DFT results

When MgScSi2 (space group P4/mmm) (on the lattice of MgScGe2) is calculated with MS-B86bl, the mean density of states in a window of roughly ±0.2 eV centred on E_F is 0.472 states/eV per atom.
As measured, TiSe2 (P-3m1) has a volume of 21.60 Å³/atom (diffraction). When TiSe2 (space group P2_1/m) is calculated with HISS, the average volume per atom is 23.6 A^3/atom.
When ZnCdAt4 (space group P222_1) (m/n superlattice, m = 2, n = 2) is calculated with r²SCAN, the average volume per atom is 44.3 A^3/atom.
When La3Zn2Ge (space group Cmmm) is calculated with PET-OMat-S (machine-learned potential), the average volume per atom is 26.6 A^3/atom.
When Pt6SiGe3 (space group C2/m) is calculated with PBEsol, the heat of formation is -0.51 eV per atom.
We ran HSE06 on Ni10SnSb (space group C2/m) and found that its calculated E_g is 0.00 eV.
When ZrSn3O8 (space group I-42m) is calculated with PBEsol, the maximum phonon frequency at Γ (simulation cell) is 707.4 cm⁻¹.
We ran r2SCAN+D3(BJ)-ATM on YGe3 (space group Cmcm) (-1% uniaxial strain along [010]) and found that its mean density of states in a window of roughly ±0.2 eV centred on E_F is 0.296 states/eV per atom, its strain-induced change in total energy is 0.836 meV atom⁻¹ and its uniaxial stress (tension positive) is -1.339 GPa.